crystal & symmetry & case & functional & remark & result & expt. \\
\hline
C11b NbSi2 & I4/mmm & - & PBE & - & electronic DOS in a window of about ±0.4 eV centered on the Fermi energy 0.335 states/eV per atom & - \\
GeBi2SeTe3 & R3m & sheet, 2 layers & rev-vdW-DF2 & doubtful & vacuum work function 4.52 eV & - \\
WGeSi & Cmcm & neutral Vac$_{W}$, 36-atom host supercell & rSCAN & - & electronic DOS in a window of about ±0.4 eV centered on the Fermi energy 0.132 states/eV per atom & - \\
ZrHfSi$_{2}$O$_{8}$ & I$\bar{4}$m2 & neutral Vac$_{Si}$ (site 2 of 2), 36-atom host supercell & HSE06 & - & computed widest band gap in the vicinity of the Fermi level 3.210 eV; computed electronic gap between occupied and empty levels 1.246 eV; total spin moment per cell 4 μB; largest atomic spin magnetic moment 0.751 μB & - \\
ZnCdO$_{2}$ & - & (11$\bar{2}$0) thin film, film thickness ~8 Å, plane indexed on the ordered lattice, Mg replacing the outermost Cd atoms & LDA & - & computed energy gap 1.08 eV & - \\
SiH & P$\bar{3}$m1 & - & PBE0@PBE & doubtful: differences from other cells or methods may come from unequal k-meshes, smearings or other settings & computed energy gap 3.37 eV & - \\
ZrSiO & P4/nmm & neutral Vac$_{Si}$, 24-atom host supercell & optB88-vdW & - & electronic DOS in a window of about ±0.4 eV centered on the Fermi energy 0.304 states/eV per atom & - \\
zinc telluride & F$\bar{4}$3m & (110) slab, 10.9-Å-thick slab & HSE06 & - & computed smallest direct gap 2.498 eV & bulk ZnTe (sphalerite, F-43m): band gap = 2.25 eV (at Γ) \\
Sn$_{2}$CGe & P3m1 & - & LDA & - & electronic DOS in a window of about ±0.2 eV centered on the Fermi energy 0.195 states/eV per atom; mean magnitude of the group velocity on the Fermi surface 4.090 10⁵ m/s & - \\
GaAl2P2As & Imm2 & (010) surface, 9.8 Å film & PBEsol & - & E$_{vac}$ − E$_{VBM}$ 5.41 eV & - \\
MoWTe$_{4}$ & Pmn2$_{1}$ & atomically thin sheet, 1-layer slab & PBE+D3(BJ) & - & cleaving energy 0.58 J m⁻² & - \\
boron nitride & P$\bar{6}$m2 & C$_{N}$ (site 1 of 2), doped with 12.5% carbon & r2SCAN+rVV10 & - & total spin moment per cell 1 μB; largest atomic spin magnetic moment 0.305 μB & - \\
cubic SrF2 & Fm-3m & (111) surface, 6.8 Å film & HSE06@PBE & - & computed energy gap 8.25 eV & - \\
AlIn5P2As3Sb & P1 & - & PBEsol & doubtful: it includes the strain energy of another functional's geometry & mixing energy relative to Al$_{6}$P$_{2}$As$_{3}$Sb and In$_{6}$P$_{2}$As$_{3}$Sb in the Cm structure -3.356 meV per atom & - \\
VTiC$_{2}$ & R$\bar{3}$m & neutral Va$_{V}$, 28-atom simulation cell, with respect to the elemental phases & revPBE & doubtful: it includes the strain energy of another functional's geometry & defect formation energy 6.22 eV & - \\
In$_{5}$As$_{3}$Sb$_{2}$ & I$\bar{4}$m2 & (100) slab, 4.4-Å-thick slab & PBEsol & - & CBM depth below vacuum 3.84 eV & - \\
ThPd & Pnma & (001) surface, 8.7 Å film & r2SCAN & - & vacuum work function 3.03 eV & - \\
baddeleyite-type hafnium oxide & - & (001) slab, 10.3-Å-thick slab & PBEsol & - & CBM depth below vacuum 3.37 eV & HfO2 (phase not stated): electron affinity = 2.5 eV \\
MoSSe & P-6m2 & neutral Se-on-S antisite, 24-atom cell, from the pure elements & LDA & doubtful: it includes the strain energy of another functional's geometry & defect formation energy 0.47 eV & - \\
BaZrO3 & Imma & - & SevenNet-l3i5 (machine-learned potential) & - & E$_{form}$ -3.23 eV per atom & BaZrO3 (Pm-3m): formation enthalpy = -1780 kJ/mol (298 K, Barin's thermochemical tables) \\
GeSi3 & R3m & (11-20) surface, 7.8 Å film, hydrogen-capped & HSE06 & - & E$_{vac}$ − E$_{VBM}$ 5.10 eV & - \\
ZnCuS$_{4}$ & P2$_{1}$/c & (001) slab, 11.9-Å-thick slab & PBEsol & - & vacuum work function 5.14 eV & - \\
GaAlP2 & P3m1 & (11-20) surface, 7.7 Å film & PBEsol & - & CBM depth below vacuum 3.99 eV & - \\
Pt$_{2}$Se$_{3}$Te & P$\bar{3}$m1 & neutral Se$_{i}$, 36-atom host supercell & rev-vdW-DF2 & - & electronic DOS in a window of about ±0.4 eV centered on the Fermi energy 0.311 states/eV per atom & - \\